* cristobalite-type boron arsenate: r²SCAN bulk modulus 58 GPa; vs experiment: bulk modulus = 49 GPa (powder, high-pressure X-ray diffraction)
* KNO$_{3}$ (potassium nitrate) [Pmmn, #59]: r²SCAN+rVV10 net moment 0.00 μB/atom
* CmZrO$_{4}$ [Fd-3m, #227]: HSE calculated band gap 1.22 eV
* Ac$_{2}$LaBa$_{2}$AsS$_{4}$ [I4/mmm, #139]: r²SCAN energy of formation -2.27 eV/atom
* Cu$_{2}$LiNaSi$_{4}$O$_{12}$ [C2/m, #12]: r²SCAN+U, for its lowest face surface energy 0.15 J/m², ionisation energy of the face 5.93 eV
* ScLuGdH$_{3}$O$_{3}$ [Imm2, #44]: HSE calculated least direct gap 4.56 eV, calculated band gap with spin-orbit coupling 4.26 eV, density 6.97 g/cm³, energy above competing phases 60 meV/atom
* In2Hf3O9 [C2]: r²SCAN net moment 0.00 μB/atom
* In7HfGe7BO28 [P1]: r²SCAN energy of formation -1.97 eV/atom
* BeP$_{2}$ (beryllium diphosphide) [C2/c, #15]: HSE calculated band gap 1.54 eV
* BaAc2O4 [Pnma]: r²SCAN net moment 0.00 μB/atom
* Be$_{3}$CdTe$_{4}$ [P-43m, #215], hydrogen interstitial: r²SCAN+rVV10, against HSE06's band edges defect's donor level, below the conduction-band bottom 1.93 eV, defect's acceptor level, above the valence-band top 0.71 eV, defect's deepest level, from the nearer band edge 0.71 eV, formation energy of interstitial H⁺ at the valence-band top 1.33 eV
* CuSbAs$_{2}$ [P-4m2, #115]: r²SCAN+rVV10 shear modulus 28 GPa, Young's modulus 74 GPa
* LuAgSi2O6 [C2/c]: HSE energy of formation -2.71 eV/atom
* RhNi$_{2}$Y$_{3}$Sb$_{3}$ [Pnma, #62]: r²SCAN shear modulus 50 GPa, Young's modulus 130 GPa
* Ni$_{3}$B (trinickel boride) [Pnma, #62], (101) surface plane, spin-paired calculation: r²SCAN+rVV10 surface energy 2.83 J/m2
* Rb2NaLiCa4I12 [P21/c]: HSE calculated band gap 4.92 eV
* Li$_{2}$WO$_{4}$ (lithium tungstate) [Fd-3m, #227], (100) surface plane: r²SCAN surface energy 0.48 J/m2
* Be7O6S [R3], (41-50) surface: r²SCAN+rVV10 semilocal ionisation energy 7.01 eV, semilocal electron affinity 1.20 eV
* PtBe$_{7}$Zn$_{24}$Te$_{32}$ [C2, #5]: HSEsol energy of formation -0.52 eV/atom
* Cu$_{2}$Pd$_{3}$Ba [P6/mmm, #191]: r²SCAN net moment 0.00 μB/atom
* Ag$_{8}$Ba$_{3}$ [Immm, #71]: r²SCAN net moment 0.00 μB/atom
* PtBa$_{2}$H$_{4}$ [I4/mmm, #139]: r²SCAN+rVV10 energy of formation -0.70 eV/atom
* Al$_{3}$Pm$_{8}$N$_{6}$ [P-3m1, #164]: r²SCAN energy of formation -1.29 eV/atom
* V$_{3}$Sr$_{5}$O$_{13}$ [P6$_{3}$/m, #176], element: V: PBEsol+U+V mean U by linear response 6.21 eV, mean V to the ligands by linear response 1.87 eV, d share of the valence-band top by PBEsol+U+V 0.00 %